Computed values

According to Stillinger-Weber (force field), ordered Cd0.5Hg0.5S (Pmm2, No. 25) (biaxially strained by -1% in the (100) plane) has a mean atomic volume of 24.7 Å³/atom.
At the DFT-PBE level, Sr2ZnMoO6 (Fm-3m) (-1% uniaxial strain along [001]) shows a mean atomic volume of 12.8 Å³/atom. Measurements on unstrained Sr2ZnMoO6 (I4/m) find a volume of 12.46 Å³/atom (diffraction).
At the MACE-MPA-0 (machine-learned potential) level, Pt3PdSi4 (Amm2, No. 38) ([010] axis strained uniaxially by -1%) shows a mean atomic volume of 14.3 Å³/atom.
At the DFT-r2SCAN level, ordered Sn0.4Ge0.6 (Cm, No. 8) (biaxially strained by +1.5% in the (001) plane) shows a mean atomic volume of 28.1 Å³/atom.
According to PBE+D3(BJ), SnMgO2 (Pmm2, No. 25) (ordered Pmm2 structure with 75% unlike-atom pairs) has a mean atomic volume of 16.2 Å³/atom.
At the optB86b-vdW level, Ti4Cr2AlSn (R-3m) shows a mean atomic volume of 15.4 Å³/atom.
At the MACE-MPA-0 (machine-learned potential) level, Mn3S4 (Fd-3m, No. 227) (biaxially strained by +2.4% in the (111) plane) shows a mean atomic volume of 17.8 Å³/atom.
According to DFT-PBEsol, PbZnEr (F-43m, No. 216) (biaxially strained by +1.5% in the (001) plane) (remark: not the ground state) has a mean atomic volume of 25.0 Å³/atom.
According to DFT (LDA), hexagonal ZnS ([1-100] axis strained uniaxially by +1.5%) has a mean atomic volume of 18.7 Å³/atom. Experimentally, unstrained ZnS (P63mc) has a volume of 19.81 Å³/atom (diffraction).
At the PET-OMat-S+D3(BJ) (machine-learned potential) level, MnO2 (P4_2nm, No. 102) (biaxially strained by -2% in the (001) plane) shows a mean atomic volume of 9.4 Å³/atom. Experimentally, unstrained MnO2 (P42/mnm) has a volume of 9.26 Å³/atom (diffraction).
At the MACE-MPA-0 (machine-learned potential) level, GaAlO3 (R3m) (-2% biaxial strain in the (0001) plane) shows a mean atomic volume of 9.7 Å³/atom.
At the SevenNet-l3i5 (machine-learned potential) level, ordered Mg0.5Zn0.5F2 (Cmmm, No. 65) shows a mean atomic volume of 11.8 Å³/atom.
According to DFT-PBE, ScLaO3 (I4/mcm, No. 140) has a mean atomic volume of 13.4 Å³/atom. In the lab, ScLaO3 (Pnma) shows a volume of 13.31 Å³/atom (diffraction).
At the DFT-PBEsol level, CoNiSr2O6 (P4/mmm, No. 123) shows a mean atomic volume of 10.8 Å³/atom.
According to DFT-PBE, CuSrBaO3 (C2/m, No. 12) (ordered C2/m structure with 56% unlike-atom pairs) has a mean atomic volume of 16.3 Å³/atom.
According to rev-vdW-DF2, CrS2 (Fd-3m, No. 227) (R-3m before relaxation) has a mean atomic volume of 17.2 Å³/atom.
According to DFT-r2SCAN, ordered ZnS0.5Se0.5 (P3m1, No. 156) has a mean atomic volume of 21.1 Å³/atom.
According to PBE+U, NiYF6 (P4_2/mcm, No. 132) has a mean atomic volume of 12.2 Å³/atom.
According to SevenNet-0 (machine-learned potential), VTi3O8 (C2/m, No. 12) ([010] axis strained uniaxially by +3%) has a mean atomic volume of 10.7 Å³/atom.
At the DFT-PBE level, Na3H6TaO7 (R3, No. 146) shows a mean atomic volume of 10.3 Å³/atom.
According to PET-OMat-S (machine-learned potential), InY3C (Pm-3m, No. 221) (biaxially strained by -2.4% in the (110) plane) has a mean atomic volume of 22.9 Å³/atom.
According to PET-MAD-S 1.6 (machine-learned potential), NaBiS2 (R-3m) (+0.8% biaxial strain in the (0001) plane) has a mean atomic volume of 24.2 Å³/atom.
According to DFT (LDA), HgMnTe2 (P-3m1) (remark: doubtful: it relaxed to a cell whose proportions differ from the given one's by over 8%) has a mean atomic volume of 25.3 Å³/atom.
According to DFT-r2SCAN, cubic perovskite HfCaO3 (Pm-3m, No. 221) has a mean atomic volume of 13.5 Å³/atom.
At the optB88-vdW level, VHfSi2 (Pmmm, No. 47) shows a mean atomic volume of 15.6 Å³/atom.
According to rev-vdW-DF2, Al2B2N3P (Pmm2, No. 25) (P = 2 GPa) has a mean atomic volume of 11.9 Å³/atom.
According to DFT-PBE, V2Nb3N5 (R-3m, No. 166) has a mean atomic volume of 10.0 Å³/atom.
At the rev-vdW-DF2 level, ordered Sn0.25Ge0.75Se (Pm, No. 6) ([010] axis strained uniaxially by -0.75%) shows a mean atomic volume of 24.5 Å³/atom.
At the DFT-PBEsol level, grattarolaite (Fe3PO7) (biaxially strained by -1.5% in the (0001) plane) (remark: not the ground state) shows a mean atomic volume of 11.6 Å³/atom. In experiments on unstrained Fe3PO7 (R3m), the volume is 11.54 Å³/atom (diffraction).
At the PET-OMat-S (machine-learned potential) level, HfTaPd2Si4 (Pm) (-1% biaxial strain in the (100) plane) shows a mean atomic volume of 15.7 Å³/atom.
At the MACE-MPA-0 (machine-learned potential) level, YCrO3 (Pnma) (remark: not the ground state) shows a mean atomic volume of 11.5 Å³/atom.
According to PBE+D3, AgLiClBr (P4/mmm, No. 123) has a mean atomic volume of 21.3 Å³/atom.